Computed values

Calculations on Bi2OTe2 (R-3m) with r²SCAN with spin-orbit coupling yield an E_inv (r2SCAN, negative for inverted bands) of 0.08 eV.
With r²SCAN+D4, we obtain for tetragonal TiNF (titanium nitride fluoride) (I4₁md) a ΔHf of -2.4 eV atom⁻¹.
Calculations on BiThTe (P4/nmm) with vdW-DF-cx yield a mass per unit volume of 10.32 g cm⁻³, a formation energy ΔEcp relative to the most competing phases of -34 meV per atom and a D(EF) of 0.50 per eV per atom.
Calculations on monoclinic Br₆Hg₃Se₂Zr (C2/c) with r²SCAN+rVV10 with independent particles and HSE06's gap yield a linear absorption coefficient at a wavelength of 589 nm of 0.00 per μm.
With r²SCAN, we obtain for NaLiBa2F6 (Fm-3m) (remark: without LO-TO splitting) a highest Γ-point phonon frequency of 446 cm^-1.
Calculations on trigonal Ga₃SbTe₂ (P3m1) with HSE yield a computed band gap of 0.7 eV.
Calculations on cubic Hg₄Ni (Im3̄m) with r²SCAN yield a magnetic moment per atom of 0.0 μB/atom.
Calculations on tetragonal BaPPt₃ (P4mm) with GGA-PBEsol yield a ΔHf of -0.8 eV atom⁻¹.
With r²SCAN+D4, we obtain for tetragonal Cl₄HgZn (I4̄) a mass per unit volume of 4.19 g cm⁻³ and a formation energy ΔEcp relative to the most competing phases of 40 meV per atom.
Calculations on SO2Cl2 (Fdd2) with HSE yield a computed band gap of 5.2 eV.
Calculations on monoclinic AlCaO₅Ta (C2/c) with r²SCAN, of the electrons alone, at long wavelengths yield an optical refractive index of 1.914 and an optical birefringence of 0.065.
Measurements on CuS2Sc (P3m1) find a smallest direct gap of 2.3 eV (optical absorption). Calculations on trigonal CuS₂Sc (P3m1) with HSE yield a computed direct band gap of 2.68 eV.
With DD-RSH-CAM with spin-orbit coupling, we obtain for trigonal Ag₂ClI (P3m1) a computed Eg^dir − Eg (DD-RSH-CAM) of 0.00 eV.
With r²SCAN+rVV10, we obtain for orthorhombic SiTe (silicon monotelluride) (Cmc2₁) a volume per atom of 29 Å³/atom.
With r²SCAN, we obtain for orthorhombic GeNbTa₆ (I2₁2₁2₁) a mass per unit volume of 14.73 g cm⁻³, a cohesion energy of 7.42 eV atom⁻¹ and a D(EF) of 0.87 per eV per atom.
Calculations on cubic Cl₄Cs₃Tl (Pm3̄m) with r²SCAN yield a ΔHf of -2.0 eV atom⁻¹.